Simulation summary

Crystal, Symmetry, Case, Functional, V/N [Å3/atom], experimental value
cubic CaCdCu4, F-43m, -, WC, 15.2, -
tetragonal Cl5Cs2GeI, I4mm, -, HSE06 hybrid DFT, 34.8, -
orthorhombic Ag3Sb, Pmmn, -, HSE06 hybrid DFT, 19.7, volume 19.03 Å³/atom (diffraction)
tetragonal LiNaRb2Te2, P-4m2, -, DFT (PBEsol), 34.0, -
orthorhombic CuInNi, Amm2, -, rVV10, 17.0, -
SrCu2Te2, I4/mmm, -1.2% uniaxial strain along [100], BLYP, 26.4, -
hexagonal GePd3Pt3Si2, P-62m, -, HSE06 hybrid DFT, 14.7, -
orthorhombic Ni5Sn, Cmmm, -, r2SCAN meta-GGA, 11.9, -
LiAu2SbS4, I-4, -, HSE12s, 22.9, -
orthorhombic AsB2P, Pmc21, under biaxial strain of -1.2% in the (001) plane, r2SCAN-L, 12.4, -
monoclinic PtSe4SnTe4Zr2, Cm, -, HSE06+D3(BJ), 25.5, -
rhombohedral Al4InP5, R3m, under biaxial strain of +1% in the (0001) plane, BLYP+D3(BJ), 21.9, -
weberite-type La3O7Ta, -, [100] axis strained uniaxially by -0.5%, N12, 14.6, -
rhombohedral Ba2O9SrW2, R-3m, -, BLYP, 14.8, -
tetragonal AlRh2W, P4/mmm, -, DFT-LDA, 13.5, -
Hg6Se5Te, P3m1, -, PET-MAD-S 1.6 (machine-learned potential), 30.7, -